First-principles data

| crystal | symmetry | case | theory | remark | result | experimental value |
|---|---|---|---|---|---|---|
| Al2MgS2Se2 | R-3m | substitutional gold impurity at the magnesium site, (0001) biaxial strain ε∥ = -2.4% (ordered-cell indexing), 1 of 4 sublattice sites | HSE | doubtful | calculated largest gap near EF 0.987 eV; total spin magnetic moment of the cell 1 Bohr magnetons; highest spin moment of any atom 0.296 Bohr magnetons | - |
| GaAl5As6 | Cm | Pb substituting for Al (site 4 of 5), 20% Pb | r²SCAN | - | calculated largest gap near EF 0.280 eV; calculated HOMO-LUMO gap 0.000 eV | - |
| SnGeO4 | P2/c | neutral oxygen vacancy (next to 2 Ge and 1 Sn), supercell of 24 atoms | HSE06@PBE | - | calculated largest gap near EF 2.456 eV; calculated HOMO-LUMO gap 2.456 eV | - |
| MoSeTe | P-6m2 | - | rVV10 | - | calculated largest gap near EF 0.536 eV; calculated HOMO-LUMO gap 0.536 eV | - |
| NiGa2S4 | - | sheet | LDA+U | - | calculated largest gap near EF 1.120 eV; calculated HOMO-LUMO gap 1.120 eV | - |
| ceria (CeO2) | Fm-3m | - | GGA-PBE | - | calculated largest gap near EF 2.005 eV; calculated HOMO-LUMO gap 2.005 eV | band gap = 3.2 eV (bulk) |
| ZrHf3O8 | P2/m | - | GGA-PBEsol | - | calculated largest gap near EF 3.636 eV; calculated HOMO-LUMO gap 3.636 eV | - |
| Sn3TiO8 | C222 | - | DFT-LDA | - | calculated largest gap near EF 2.114 eV; calculated HOMO-LUMO gap 2.114 eV | - |
| Mo2S3Se | P-6m2 | - | rev-vdW-DF2 | - | calculated largest gap near EF 0.853 eV; calculated HOMO-LUMO gap 0.853 eV | Mo2S3Se (alloy, P63/mmc): optical gap = 1.79 eV (1 layer, photoluminescence) |
| ZnCdSeTe | R3m | neutral tellurium vacancy, supercell of 28 atoms | GGA-PBE | - | calculated largest gap near EF 1.068 eV; calculated HOMO-LUMO gap 1.068 eV | - |
| Al5GaP6 | Cm | - | DFT-LDA | - | calculated largest gap near EF 1.718 eV; calculated HOMO-LUMO gap 1.718 eV | - |
| beta-Li3Sb | - | neutral lithium vacancy (next to 8 Li), supercell of 64 atoms | r2SCAN+D3(BJ) | - | calculated largest gap near EF 1.124 eV; calculated HOMO-LUMO gap 0.000 eV | undoped Li3Sb (β, Fm-3m): band gap = 1.25 eV |
| B2 KI | - | substitutional bromine impurity at the iodine site, substituted fraction x = 1/16 | LAK | - | calculated largest gap near EF 4.075 eV; calculated HOMO-LUMO gap 4.075 eV | undoped KI (Fm-3m): optical gap = 5.8 eV (lowest absorption peak) |
| Cd4SSe2Te | Pm | neutral cadmium vacancy (site 3 of 4), supercell of 32 atoms | PBE0 | - | calculated largest gap near EF 1.303 eV; calculated HOMO-LUMO gap 0.792 eV; highest spin moment of any atom 0.001 Bohr magnetons | - |
| ZrO2 | Pnma | substitutional hafnium impurity at the zirconium site, substituted fraction x = 1/8 | HSE06@PBE | - | calculated largest gap near EF 6.188 eV; calculated HOMO-LUMO gap 6.188 eV | undoped ZrO2 (phase not stated): band gap = 5.8 eV (indirect) |
| Zn2Cd2MgTe5 | Cm | neutral zinc vacancy (site 1 of 2), supercell of 30 atoms | DFT-LDA | doubtful | calculated largest gap near EF 0.675 eV | - |